- Cd2ZnS2Se (P3m1), at 6 GPa: DFT-LDA atomic volume 21.7 A^3/atom
- MgBe4SSe4 (R3m), +3% biaxial strain in the (10-10) plane: GGA-PBEsol atomic volume 18.7 A^3/atom
- Zr3S2Se2Te2 (P-3m1), -2% biaxial strain in the (0001) plane: rev-vdW-DF2 atomic volume 25.1 A^3/atom
- Lu3NiGa2Mg3 (P-62m): r2SCAN meta-GGA atomic volume 20.5 A^3/atom
- cubic germanium monotelluride, at 8 GPa: r2SCAN meta-GGA atomic volume 23.6 A^3/atom [experiment: GeTe (Fm-3m) at ambient pressure: volume = 27.27 Å³/atom (diffraction)]
- NiIn5 (I4/mcm), -1.5% biaxial strain in the (001) plane: GGA-PBEsol atomic volume 21.2 A^3/atom
- ordered In0.125Ga0.375Al0.5As (C2): GFN1-xTB (tight binding) atomic volume 22.9 A^3/atom
- Zn2In2GaGe (P-1), P-1 order with 33% unlike pairs: PET-OMAD-S (machine-learned potential) atomic volume 19.5 A^3/atom